{"formula": "TiIr7", "sg": "Fm-3m", "xc": "HSEsol", "volume [Å³ per atom]": 13.8}
{"formula": "YCu2GeP", "sg": "I4mm", "xc": "r²SCAN", "density of states within about 0.2 eV of the Fermi level [states/eV per atom]": 0.443}
{"formula": "MgCdCu2Te4", "sg": "I-4m2", "xc": "r²SCAN", "density [g/cm³]": 6.692, "mean distance to the nearest neighbour [Å]": 2.737, "lattice constant a [Å]": 5.791, "lattice constant c [Å]": 11.46, "mean distance from the Cu site to its 6 nearest neighbours [Å]": 2.828}
{"formula": "Ta2GaSe2", "sg": "R-3m", "case": "+0.75% (0001) biaxial strain", "xc": "rev-vdW-DF2", "volume [Å³ per atom]": 19.7}
{"formula": "Cu2CoSnS4", "sg": "I-42m", "xc": "PBEsol", "remark": "not the ground state", "formation energy [eV per atom]": -0.34}
{"formula": "Hf2PdAs4", "sg": "P-4m2", "case": "+2.25% shear deformation between [110] and [001]", "xc": "LDA", "density of states within about 0.2 eV of the Fermi level [states/eV per atom]": 0.351}
{"formula": "FeNiAu2", "sg": "P4mm", "xc": "LDA", "volume [Å³ per atom]": 13.8}
{"formula": "K2NiPbO4", "sg": "P2/m", "case": "AFM stacking of FM (001) layers", "xc": "HISS", "magnetic moment [μB per atom]": 0.00}
{"formula": "Cs2KTiF6", "sg": "Fm-3m", "case": "-2.25% (111) biaxial strain", "xc": "optB86b-vdW+SOC", "remark": "doubtful: the cells may be in different spin or electronic states, so their differences needn't come from the stated change", "density of states within about 0.2 eV of the Fermi level [states/eV per atom]": 0.661}
{"formula": "delafossite AgAlO2", "sg": "R-3m", "case": "under uniaxial strain of -2.4% in the [1-100] direction", "xc": "LDA", "energy relative to the unstrained cell [meV/atom]": 5.877, "uniaxial stress, positive in tension [GPa]": -7.469}
{"formula": "YScMg6", "sg": "P4/mmm", "xc": "r²SCAN", "formation energy [eV per atom]": -0.05}
{"formula": "cotunnite-type CdF2", "case": "+3% (010) biaxial strain", "xc": "PBEsol", "volume [Å³ per atom]": 12.4, "experiment": "unstrained CdF2 (Fm-3m): volume 13.03 Å³/atom (diffraction)"}